Computed values

Q: What does r2SCAN meta-GGA give for orthorhombic RuCo₂NiPtAl₅ (No. 38)?
A: The volume is 12.5 Å³/atom.

Task: estimate the r2SCAN meta-GGA result for orthorhombic ordered CsMg₀.₅Cd₀.₅Sb₀.₇₅P₀.₂₅ (No. 42) (under 1.5 GPa).
Answer: volume 33.0 Å³/atom

Q: What does DFT (PBEsol) give for tetragonal Th₂NiSnN₂As₂ (No. 115)?
A: The volume is 18.3 Å³/atom.

Task: estimate the DFT (PBEsol) result for L12 TiPt₃ (uniaxial strain ε = +0.5% along [001]).
Answer: volume 14.8 Å³/atom
In the lab, unstrained TiPt3 (Pm-3m) shows a volume of 14.80 Å³/atom (diffraction).

Q: What does HSE06 hybrid DFT give for rhombohedral CdAl₄P₄S (No. 160)?
A: The volume is 21.2 Å³/atom.

Task: estimate the DFT (PBEsol) result for Sr2GaP2O8F2 (P21/c) (+0.75% biaxial strain in the (001) plane).
Answer: volume 12.8 Å³/atom

Q: What does r2SCAN meta-GGA give for defect chalcopyrite mercury gallium telluride (No. 82)?
A: The volume is 32.7 Å³/atom.

Q: What does PET-OMat-S (machine-learned potential) give for PbZrO3 (Pbam) (+1% biaxial strain in the (001) plane)?
A: The volume is 14.9 Å³/atom.
In the lab, unstrained PbZrO3 (Pbam) shows a volume of 14.25 Å³/atom (300 K, diffraction).

Task: estimate the r2SCAN meta-GGA result for monoclinic ordered Ag₂GeS₂Te₀.₅Se₀.₅ (No. 8) (biaxially strained by +1% in the (001) plane).
Answer: volume 24.6 Å³/atom

Q: What does DFT (PBEsol) give for monoclinic Sr₂TeSeV₄O₁₆ (No. 12) (under 6 GPa)?
A: The volume is 13.2 Å³/atom.

Task: estimate the DFT (PBEsol) result for hexagonal CaCuOS (No. 186).
Answer: volume 16.1 Å³/atom

Q: What does DFT (PBEsol) give for tetragonal TiMn₂Pt (No. 123) (parallel spin configuration)?
A: The volume is 13.2 Å³/atom.